Simulation summary

Compound & Space group & Case & Functional & Remark & Highest Γ-point phonon frequency [cm-1] & experiment \\
\hline
Si5CGe4 & Imm2 & biaxial ε∥ = +1.5%, (001) plane & GFN1-xTB (tight binding) & without LO-TO splitting & 599 & - \\
SnSi2Ge3 & Imm2 & (001) plane strained biaxially by +2.4%, remaining dimensions unchanged & GFN1-xTB (tight binding) & without LO-TO splitting & 319 & - \\
alpha-cristobalite silica & P41212 & - & non-SCC DFTB (tight binding) & without LO-TO splitting & 1179 & highest zone-centre phonon = 1196 cm⁻¹ (powder, infrared spectroscopy) \\
Al4P2AsSb & Pmm2 & under 2 GPa pressure & CHGNet 0.3.0+D3(BJ) (machine-learned potential) & without LO-TO splitting & 369 & - \\
Cd2Zn2S3Te & Pmmm & - & SevenNet-l3i5 (machine-learned potential) & without LO-TO splitting & 249 & - \\
YSc2Ga2N5 & Immm & - & SevenNet-0 (machine-learned potential) & without LO-TO splitting & 667 & - \\
SrCa2F6 & I4/mmm & biaxial ε∥ = +1%, (001) plane & PBE & without LO-TO splitting & 384 & - \\
Mg6WSO12 & R-3 & - & PET-OMAD-S (machine-learned potential) & without LO-TO splitting & 852 & - \\
LiC & Immm & - & PBEsol & without LO-TO splitting & 1888 & highest zone-centre phonon = 1872 cm⁻¹ (powder, Raman at room temperature) \\
Sn3SiO8 & Cmmm & uniaxially strained by +3% along [001], zero transverse strain & PBE & without LO-TO splitting & 724 & - \\
Zn4S3Se & R3m & - & PBE & without LO-TO splitting & 321 & - \\
Ru2O3 & R-3c & - & PET-OMat-S (machine-learned potential) & without LO-TO splitting & 545 & - \\
LiAgB2C2 & P-3m1 & - & PET-OMat-S (machine-learned potential) & without LO-TO splitting & 1081 & - \\
AlB2-type zirconium diboride & - & - & PET-OMAD-S (machine-learned potential) & without LO-TO splitting & 740 & - \\
In3Ga3NSb5 & Cm & - & PET-OMAD-S (machine-learned potential) & without LO-TO splitting & 538 & - \\
Ta5TiC3Si3 & Cm & - & PET-OMAD-S (machine-learned potential) & without LO-TO splitting & 748 & - \\
Al4Sb3As & P-43m & - & PBE & without LO-TO splitting & 342 & - \\
MnFeC2O6 & R-3 & - & MACE-MPA-0 (machine-learned potential) & without LO-TO splitting & 1314 & - \\
PbSiGe2 & P3m1 & - & MACE-MPA-0 (machine-learned potential) & without LO-TO splitting & 334 & - \\
NiZnSe2 & R-3m & - & PBE & without LO-TO splitting & 195 & - \\
SnSiSe4 & F-43m & - & revPBE & without LO-TO splitting & 333 & - \\
YScAl2O6 & P-3m1 & at the lattice parameters of YLuAl2O6 & r2SCAN & without LO-TO splitting & 821 & - \\
Na3TaSe4 & I-43m & - & r2SCAN & without LO-TO splitting & 268 & - \\
zirconium nitride chloride & - & sheet & CHGNet 0.3.0 (machine-learned potential) & without LO-TO splitting & 450 & - \\
PbCaFeBiO6 & F-43m & - & MACE-MPA-0 (machine-learned potential) & without LO-TO splitting & 643 & - \\
Zr2N2ClBr & Pmm2 & biaxial ε∥ = +1.6%, (001) plane & PBE+D3(BJ) & without LO-TO splitting & 608 & - \\
titanium dioxide & P3121 & at the lattice parameters of GeO2 & LDA & without LO-TO splitting & 890 & unstrained TiO2 (rutile, P42/mnm): highest zone-centre phonon = 826 cm⁻¹ (Raman-active B2g mode) \\
Co6PtNi & P-6m2 & - & EAM (force field) & without LO-TO splitting & 311 & - \\
zinc metatitanate & R-3c & - & SevenNet-0 (machine-learned potential) & without LO-TO splitting & 720 & - \\
graphite (C) & P63/mmc & +2% biaxial strain in the (0001) plane & GFN1-xTB (tight binding) & doubtful: differences from other cells or methods may come from unequal k-meshes, smearings or other settings; without LO-TO splitting & 1303 & unstrained C (hexagonal graphite, P63/mmc): highest zone-centre phonon = 1588 cm⁻¹ (298 K, E1u mode, infrared-active, infrared reflectance) \\
brucite MgH2O2 & P-3m1 & +4.5% shear strain between [0001] and [1-100] & rev-vdW-DF2 & doubtful; without LO-TO splitting & 3621 & unstrained MgH2O2 (brucite, P-3m1): highest zone-centre phonon = 3698 cm⁻¹ (powder, FTIR) \\
Pb2TiSnO6 & Pmm2 & - & PBEsol & without LO-TO splitting & 719 & - \\